monoclinic ZrO2 (space group P21/c), -1% uniaxial strain along [001] by DFT-LDA -> distance from Zr to its farthest first-shell neighbor 2.213 Å, mean transverse normal strain 0.177 %
PbAl2HfO6 (space group P4/mmm) by r2SCAN meta-GGA -> atomic volume 10.1 Å3/atom
HfTiNbN3 (space group Cmmm) by DFT (PBEsol) -> formation energy per atom -1.71 eV per atom
alpha-cesium lead trichloride by SCAN -> VRH shear modulus G 11.10 GPa, VRH-averaged elastic modulus E 29.30 GPa, elastic stiffness c11 63.45 GPa, elastic stiffness c12 8.81 GPa, elastic stiffness c44 5.45 GPa; vs experiment: shear modulus = 5.67 GPa (cubic perovskite, 323 K, Hill average of single-crystal constants, pulse ultrasonic elastic constants), C44 = 5.04 GPa (by ultrasound)